Computed values

According to r2SCANh, Ba2YGaTe5 (space group Cmc21) has a cell parameter a of 4.483 Å, a b of 20.408 Å and a c of 14.264 Å. In the lab, it shows a = 4.441, b = 20.035, c = 14.053 Å (153 K, diffraction, on the paper's own axes).
According to DFT-PBEsol, wurtzite beryllium oxide (space group P6$_3$mc) has a cell parameter a of 2.697 Å and a c of 4.379 Å. When it is measured, a = 2.698 Å.
According to RPBE, Cu3 Li1 S4 Ti1 (space group P$\bar{4}$3m) has a cell parameter a of 5.595 Å. When Cu3 Li1 S4 Ti1 (P-43m) is measured, a = 5.506 Å (single crystal, 293 K, single-crystal X-ray diffraction).
At the vdW-DF-cx level, Cs2HgSn3S8 (space group P212121) shows a cell parameter a of 7.647 Å, a b of 12.132 Å and a c of 17.959 Å. In the lab, it shows a = 7.667, b = 12.341, c = 17.901 Å (293 K, diffraction, on the paper's own axes).